CsKLi4LaAcAs4 (Cm) | GGA-PBEsol (remark: doubtful) | static εr: 21.1
ordered Mg0.25Cd0.75Se (P-43m, #215) | LDA (remark: doubtful) | static εr: 9.8
PbCO2Cl (C2/m, #12), (010) in-plane biaxial strain of +2% | r²SCAN (remark: doubtful: two programs disagree under PBEsol) | static εr: 27.3
ordered In0.6Al0.4N (Imm2, #44) | r²SCAN (remark: doubtful) | static εr: 10.7
RbKMgH4 (I4mm), at 10 GPa | GGA-PBEsol | static εr: 6.3
SrH2SnO2BrCl (Cm) | r²SCAN | static εr: 12.9
RbNbCl6 (R-3), at 8 GPa | GGA-PBEsol | static εr: 9.7
BeZn3Se4 (Pm, #6) | r²SCAN | static εr: 8.9
LaTaO4 (lanthanum tantalate) (Cmc2_1, #36) | GGA-PBEsol | static εr: 45.7 [expt.: LaTaO4 (monoclinic P21/c): static permittivity 21.2 (ceramic, 300 K, infrared reflectivity fit)]
NaAgF2 (P2_1/m, #11) | r2SCAN+D3(BJ) | static εr: 8.6
Li3MoO3F3 (R3), +1% biaxial strain in the (0001) plane | GGA-PBEsol | static εr: 11.0
YAgTeSe (Cmm2, #35) | r²SCAN (remark: doubtful) | static εr: 18.5
Nb2O5 (niobium pentoxide) (C2/m, #12), +0.8% axial strain in the [100] direction | GGA-PBEsol | static εr: 30.3 [expt.: unstrained Nb2O5 (amorphous): static permittivity 40]
ordered Sn0.25Ge0.5Si0.25O2 (Cmmm, #65) | GGA-PBEsol | static εr: 14.7
KZrAsO5 (C2/c, #15) | GGA-PBEsol | static εr: 21.4
chalcopyrite magnesium silicon phosphide, [100], [001] shear strain component = +0.75% | GGA-PBEsol (remark: doubtful) | static εr: 11.4
Fr2Na3BrCl4 (Cm, #8) | r²SCAN | static εr: 6.2
Cs2RbInF6 (R-3, #148) | GGA-PBEsol | static εr: 9.5
HfGeO4 (hafnium germanate) (Pmmm, #47) | GGA-PBEsol (remark: doubtful: two programs disagree under PBEsol) | static εr: 29.1
Sc4La3BiO12 (P1, #1), under biaxial strain of +2% in the (001) plane, other dimensions fixed | GGA-PBEsol | static εr: 38.4
Ba2ScO3F (P4/nmm, #129) | r²SCAN | static εr: 17.8
GaVO4 (gallium vanadate) (I-4, #82) | r²SCAN | static εr: 5.5
InB4PAs4 (I-4) | GGA-PBEsol | static εr: 12.9
Zn2HfO4 (Pbam, #55) | GGA-PBEsol | static εr: 26.4
ordered Ba2Si0.5Ge0.5S2Se2 (Pm, #6) | GGA-PBEsol | static εr: 12.4
Li3BrICl (Cc, #9) | r²SCAN | static εr: 4.9
K2NaAs (F-43m) | GGA-PBEsol (remark: doubtful) | static εr: 18.9
SrBeAsH (P3m1, #156) | GGA-PBEsol | static εr: 13.7
CaCdOS (P6_3mc, #186), in the unit cell of CaCdOSe | r²SCAN | static εr: 12.7
Y2LuAlO6 (R-3, #148) | GGA-PBEsol | static εr: 18.3
ordered Mg0.5Zn0.5C2N2S2 (I-4, #82) | GGA-PBEsol | static εr: 4.0
Li2CaSiS4 (I-42m, #121) | r²SCAN | static εr: 11.4